crystal & space group & case & functional & cell volume per atom [Å^3/atom] & expt. \\
\hline
AuCuZn2 & Pmmn & -0.8% biaxial strain in the (001) plane & DFT (PBEsol) & 14 & unstrained AuCuZn2 (Fm-3m): volume = 14.38 Å³/atom (diffraction) \\